How well do first-principles methods describe KMgPO4·H2O (Pmn21)?

Volume. Calculations give 10.89 Å³/atom with the RPA on the volume (on r2SCAN's orbitals), 10.9 Å³/atom with r2SCAN and 10.7 Å³/atom with r2SCAN+rVV10. Measurements give 10.95 Å³/atom (224 K, diffraction).